Q: What does r2SCAN+rVV10, from the Fermi surface give for Chevrel-phase Mo$_6$NdSe$_8$?
A: The directionally averaged Drude plasma energy is 1.26 eV.

Q: What does r2SCAN, from the Fermi surface give for tetragonal ordered Hf$_{0.5}$Zr$_{0.5}$N [P4/mmm]?
A: The directionally averaged Drude plasma energy is 9.03 eV.

Q: What does r2SCAN, from the Fermi surface give for polydymite (trinickel tetrasulfide)?
A: The directionally averaged Drude plasma energy is 2.89 eV.

Q: What does r2SCAN, from the Fermi surface give for Mg6Cd3In [P21/m]?
A: The directionally averaged Drude plasma energy is 5.35 eV.

Task: estimate the r2SCAN, from the Fermi surface result for cubic Ni$_4$Sb$_{12}$Sn [Im$\bar{3}$].
Answer: directionally averaged Drude plasma energy 3.85 eV

Q: What does r2SCAN+rVV10, from the Fermi surface give for trigonal Ga$_2$Pt$_2$Zn [P$\bar{3}$m1]?
A: The directionally averaged Drude plasma energy is 6.67 eV.

Task: estimate the r2SCAN, from the Fermi surface result for 2H-niobium diselenide.
Answer: directionally averaged Drude plasma energy 1.26 eV
Experiment gives it a plasma energy of 2.71 eV (in the basal plane, conductivity sum rule to 8).

Q: What does r2SCAN, from the Fermi surface give for cubic AlW$_3$ [Pm$\bar{3}$n]?
A: The directionally averaged Drude plasma energy is 4.64 eV.

Q: What does r2SCAN, from the Fermi surface give for rhombohedral Cu$_2$P$_3$Sc$_2$ [R$\bar{3}$m]?
A: The directionally averaged Drude plasma energy is 3.19 eV.

Task: estimate the r2SCAN, from the Fermi surface result for Nb3Sb [Pm-3n].
Answer: directionally averaged Drude plasma energy 2.37 eV

Q: What does r2SCAN, from the Fermi surface give for orthorhombic RuB$_4$ (ruthenium tetraboride) [Pmmn]?
A: The directionally averaged Drude plasma energy is 2.53 eV.

Task: estimate the r2SCAN+D4, from the Fermi surface result for hexagonal GeTe$_2$ (germanium ditelluride) [P6$_3$/mmc].
Answer: directionally averaged Drude plasma energy 4.06 eV

Task: estimate the r2SCAN, from the Fermi surface result for LiPdTl4 [I4/mcm, no. 140].
Answer: directionally averaged Drude plasma energy 5.00 eV

Q: What does r2SCAN, from the Fermi surface give for monoclinic Ge$_4$Hf$_4$ScTa [Pm]?
A: The directionally averaged Drude plasma energy is 3.34 eV.

Task: estimate the r2SCAN, from the Fermi surface result for orthorhombic Ru$_2$Si [Pnma].
Answer: directionally averaged Drude plasma energy 3.62 eV

Q: What does r2SCAN, from the Fermi surface give for famatinite (Cu$_3$S$_4$Sb)?
A: The directionally averaged Drude plasma energy is 0.98 eV.

Q: What does r2SCAN, from the Fermi surface give for L12 AgPt$_3$?
A: The directionally averaged Drude plasma energy is 6.48 eV.

Q: What does r2SCAN+rVV10, from the Fermi surface give for SrGaGe [P63/mmc]?
A: The directionally averaged Drude plasma energy is 2.81 eV.

Q: What does r2SCAN+rVV10, from the Fermi surface give for BaAl2Ge2 [Pnma]?
A: The directionally averaged Drude plasma energy is 0.86 eV.

Q: What does r2SCAN, from the Fermi surface give for orthorhombic CNTi$_4$ [Imma]?
A: The directionally averaged Drude plasma energy is 2.78 eV.

Q: What does r2SCAN+rVV10, from the Fermi surface give for hexagonal BaTiS3 [P63/mmc]?
A: The directionally averaged Drude plasma energy is 0.56 eV.

Q: What does r2SCAN, from the Fermi surface give for tetragonal PPd$_5$Tl [P4/mmm]?
A: The directionally averaged Drude plasma energy is 3.26 eV.

Task: estimate the r2SCAN, from the Fermi surface result for hexagonal Cu$_2$GaHf [P6$_3$/mmc].
Answer: directionally averaged Drude plasma energy 4.00 eV

Q: What does r2SCAN, from the Fermi surface give for rhombohedral N$_8$Sc$_3$Ti$_5$ [R$\bar{3}$m]?
A: The directionally averaged Drude plasma energy is 5.20 eV.